Crystal, Symmetry, Case, Theory, Average volume per atom [A^3/atom], experiment
MoSe2, No. 157, -, r²SCAN+rVV10, 21, -
Dy3(SeO3)4F, No. 186, -, DFT-r2SCAN, 16, volume 15.95 Å³/atom (diffraction)
BiCuCl2F2, No. 15, -, DFT-r2SCAN, 21, -
ZrFe4P12, No. 204, -, DFT-r2SCAN, 14, -
Mo3SiB2, No. 119, -, DFT-r2SCAN, 11, -
LiCaYMg3N4, Pc, -, DFT-r2SCAN, 13, -
LiBa4Ni, F-43m, -, DFT-r2SCAN, 43, -
MgS2O7, No. 9, non-spin-polarized, DFT-r2SCAN, 13, -
PbLa3Sb4Se4S8, No. 1, -, r²SCAN+rVV10, 26, -
Rb4TiO4, P-1, -, r²SCANh, 21, -
Th35N36, No. 123, -, DFT-r2SCAN, 17, -
Hf3Re3N, Fd-3m, -, DFT-PBEsol, 16, -
CuScW2O8, No. 15, -, DFT-r2SCAN, 11, -
AcSCl, No. 62, -, r²SCAN+rVV10, 27, -
Ta3InB3, Imma, -, DFT-r2SCAN, 13, -
CsSeS, No. 2, -, DFT (LDA), 32, -
Hf3Os2AuHg, No. 65, -, DFT-r2SCAN, 18, -
BaZr2Ir3PtAl2, No. 129, -, DFT-r2SCAN, 20, -
BeCoAlO4, No. 62, -, DFT-r2SCAN, 8, -
Lu2O(CO3)2, P42/m, -, r²SCAN+rVV10, 14, -
AcSc7In8F48, No. 148, -, r²SCAN0, 16, -
Li12Hg5CdSi6O24, Pm, -, DFT-r2SCAN, 11, -
SrY2Te4, I-42d, -, r²SCAN+rVV10, 31, -
PdCuAu3, No. 8, -, DFT-r2SCAN, 16, -